Calculated properties

According to GGA-PBEsol, the (11-20) surface of NaCrS2 (P-3m1) (3.5 Å film) has a largest spin moment on one atom of 2.644 μB.
According to DFT-LDA, a Mn-for-Cd substitution (next to 4 S) in HgCd₂S₂Se (P3m1) (1 in 8) has a largest spin moment on one atom of 4.514 μB.
According to LAK, NbVSn₂O₈ (Immm) has a largest spin moment on one atom of 1.826 μB.
According to r²SCAN, CoRu15Ge8Si8 (P1) (remark: doubtful: the moment doesn't fit the electron count, so bands are partly filled on this k-mesh) has a largest spin moment on one atom of 1.343 μB.
At the vdW-DF2 level, TiAlGa₂O₆ (R3) shows a largest spin moment on one atom of 0.832 μB.
At the PBE+D3(BJ) level, a Bi-for-Mo substitution in ordered W₀.₅Mo₀.₅S₂ (P3̄m1) (1 in 8) shows a largest spin moment on one atom of 0.189 μB.
At the r²SCAN level, cobalt(II) fluoride (CoF₂) (P4₂/mnm) shows a largest spin moment on one atom of 2.603 μB. In experiments on it, the ordered moment is 2.57 μB (rutile, powder, for Co, neutron diffraction).
According to GGA-PBEsol, double perovskite Ba₂NiMoO₆ has a largest spin moment on one atom of 1.611 μB. In experiments on Ba2NiMoO6 (Fm-3m), the ordered moment is 2.04 μB (for Ni, by neutron diffraction, on a powder).
According to GGA-PBE, a (112̄0) slab of GdEuO₂ (R3m) (3.8 Å film) has a largest spin moment on one atom of 6.745 μB.
At the GGA-PBE level, CsRbKCrF₆ (F4̄3m) shows a largest spin moment on one atom of 3.006 μB.
According to PBE0, Li₂CuMo₂O₈ (P1̄) has a largest spin moment on one atom of 0.754 μB.
According to HSE03, Nb₄CrN₅ (I4/mmm) (remark: not the ground state) has a largest spin moment on one atom of 2.532 μB.